Calculated properties

[SG4] LuAu₃As₂ in C2/m, pressure: 10 GPa: DOS near EF (about ±0.4 eV) = 0.231 states/eV per atom
[r2SCAN+D3(BJ)] CF₅NS₂ in P1̄ (remark: doubtful: two programs disagree under rev-vdW-DF2): V/N = 14.3 Å³ per atom; vs observed: volume = 15.72 Å³/atom (diffraction)
[r2SCAN] YRhH₆ in R3̄m, -2% [0001] uniaxial strain: V/N = 8.1 Å³ per atom
[HSE06] Y₂PdZnO₆ in R3̄: theoretical lowest direct band-gap energy E_dir = 3.372 eV, harmonic mean of the directional hole effective masses = 1.713 mₑ
[r2SCAN] monoclinic AlNbO₄ in C2/m, under +1.5% shear between [100] and [010] (remark: doubtful): harmonic mean of the directional hole effective masses = 2.951 mₑ
[mBEEF] Co₂Cu₃ in R3̄m (remark: doubtful: it includes the strain energy of another functional's geometry): E_f = 0.03 eV/atom
[r2SCAN] Ni₄PdAl₃ in P4/mmm: E_f = -0.58 eV/atom
[PBEsol] Sc₅P₄S in I4/mmm, pressure: 9 GPa: V/N = 16.6 Å³ per atom
[HSE06] SrSc₂S₃O in Cmc2₁, +0.75% equibiaxial strain in (001): V/N = 19.8 Å³ per atom
[rVV10] ZrSHCl in R3m: C13 = 10.21 GPa, C33 = 45.62 GPa, C44 = 8.69 GPa, Poisson's ratio (Hill) = 0.265
[r2SCAN] Cd₅OTe₄ in I4̄m2, -3.6% [001] uniaxial strain: harmonic mean of the directional hole effective masses = 0.816 mₑ, strain energy = 3.358 meV/atom, σ (uniaxial, tension positive) = -0.963 GPa
[HSE06] MoReGaC in P3̄m1: DOS near EF (about ±0.2 eV) = 0.536 states/eV per atom, Voigt–Reuss–Hill shear modulus = 41.24 GPa, Young's modulus (Voigt–Reuss–Hill average) = 115.9 GPa, C11 = 213.7 GPa, C12 = 176.7 GPa, C13 = 196.2 GPa
[rev-vdW-DF2] InSbSeTe₂ in R3m, pressure: 8 GPa: V/N = 26.1 Å³ per atom
[HSE06+D3] Zr₂SOH₂Br₂ in Pm: theoretical band-gap energy = 3.31 eV
[PBEsol] TaTi5C2 in Pm: average distance from the Ta site to its 2 nearest neighbors = 2.152 Å
[HSE06+D3(BJ)] C₃₀H₁₀F₆N₂O₄S₂ in P2₁/c, pressure: 2 GPa: theoretical band-gap energy = 1.38 eV